First-principles data

GW (G0W0@LDA) gives Mo₂S₃Se (space group P3m1, no. 156) (remark: doubtful) a theoretical band gap Eg of 1.22 eV. Experiment gives Mo2S3Se (alloy, P63/mmc) an optical gap of 1.79 eV (1 layer, photoluminescence).
PBE+D3(BJ) gives ReMoW₂Se₈ (space group P3m1, no. 156) (biaxial ε∥ = -0.75%, (10-10) plane) a cell volume per atom of 19.3 A^3/atom.